First-principles data

At the r²SCANh level, ZrGeO4 (space group I41/a) shows a B_0 of 236 GPa. When ZrGeO4 (I41/a) is measured, the bulk modulus is 238 GPa (high-pressure angle-dispersive powder X-ray diffraction).